Within GGA-PBEsol, CoPtNi2Si4 (space group Pm) (-1.2% biaxial strain in the (001) plane) is found to have a N(E) within ~0.2 eV of E_F of 0.272 states/eV per atom, a strain-induced change in total energy of 3.864 meV atom⁻¹ and an average in-plane normal stress (+ tensile, − compressive) of -4.183 GPa. Within GGA-PBEsol, tetragonal Ba₂CuWO₆ (space group I4/mmm, no. 139) is found to have a N(E) within ~0.2 eV of E_F of 0.132 states/eV per atom, a spin polarisation near the Fermi level of -19.10 % and a maximum atom-resolved spin moment of 0.549 μB. Within revTPSS, trigonal CaCdAlSi₂ (space group P3m1, no. 156) is found to have a N(E) within ~0.2 eV of E_F of 0.379 states/eV per atom. Within optB88-vdW, orthorhombic HfTi₄N₅ (space group Immm, no. 71) (under an applied pressure of 4 GPa) is found to have a N(E) within ~0.2 eV of E_F of 0.419 states/eV per atom. Within GGA-PBE, B2 WMo (space group Pm-3m, no. 221) is found to have a N(E) within ~0.2 eV of E_F of 0.520 states/eV per atom. Within GGA-PBE, tetragonal ZrCuPb₂ (space group P4/nmm, no. 129) is found to have a N(E) within ~0.2 eV of E_F of 0.544 states/eV per atom, a shear modulus (VRH average) of 25.98 GPa, a Young's modulus E in the Hill approximation of 70.03 GPa, a C11 of 115.1 GPa, a C12 of 60.01 GPa and a C13 of 56.60 GPa. Within AM05, trigonal AgCrTe₂ (space group P-3m1, no. 164) is found to have a N(E) within ~0.2 eV of E_F of 0.290 states/eV per atom, a mean Fermi speed of 4.362 10⁵ m/s, a spin polarisation near the Fermi level of 61.21 % and a maximum atom-resolved spin moment of 3.414 μB. Fe3Ge (space group Pm-3m) was studied in GGA-PBEsol, where its N(E) within ~0.2 eV of E_F equals 0.757 states/eV per atom, its spin polarisation near the Fermi level equals -64.51 % and its maximum atom-resolved spin moment equals 2.111 μB. In experiments on it, the ordered moment is 2.2 μB (for Fe, magnetization and Mossbauer spectroscopy). hexagonal Au₃Cu₃Sn₂ (space group P-6m2, no. 187) (under biaxial strain of -1% in the (0001) plane) was studied in GGA-PBE, where its N(E) within ~0.2 eV of E_F equals 0.283 states/eV per atom and its average in-plane normal stress (+ tensile, − compressive) equals -0.505 GPa. zinc-blende niobium mononitride was studied in r2SCAN+rVV10, where its N(E) within ~0.2 eV of E_F equals 0.624 states/eV per atom and its mean Fermi speed equals 4.068 10⁵ m/s. Within GGA-PBE, B2 ScRu (under biaxial strain of +0.75% in the (001) plane) is found to have a N(E) within ~0.2 eV of E_F of 0.978 states/eV per atom, a mean Fermi speed of 4.911 10⁵ m/s, a strain-induced change in total energy of 1.363 meV atom⁻¹ and an average in-plane normal stress (+ tensile, − compressive) of 1.937 GPa. Within r2SCAN meta-GGA, MnRhNiSn (space group F-43m) (at 15 GPa) is found to have a N(E) within ~0.2 eV of E_F of 0.645 states/eV per atom, a mean Fermi speed of 4.607 10⁵ m/s, a spin polarisation near the Fermi level of -42.50 % and a maximum atom-resolved spin moment of 3.818 μB. tetragonal Cd₄SeTe₃ (space group P4/mmm, no. 123) was studied in DFT-LDA, where its N(E) within ~0.2 eV of E_F equals 0.395 states/eV per atom. orthorhombic NbW₂Mo₂ (space group Fmmm, no. 69) (under biaxial strain of +2% in the (100) plane) was studied in GGA-PBE, where its N(E) within ~0.2 eV of E_F equals 0.499 states/eV per atom. Within AM05, HfNbN2 (space group P4/mmm) is found to have a N(E) within ~0.2 eV of E_F of 0.440 states/eV per atom and a mean Fermi speed of 8.391 10⁵ m/s. TiNbSi2 (space group Immm) (+1% biaxial strain in the (001) plane, other dimensions held) was studied in GGA-PBE, where its N(E) within ~0.2 eV of E_F equals 0.484 states/eV per atom, its mean Fermi speed equals 5.319 10⁵ m/s, its strain-induced change in total energy equals 2.866 meV atom⁻¹ and its average in-plane normal stress (+ tensile, − compressive) equals 2.901 GPa.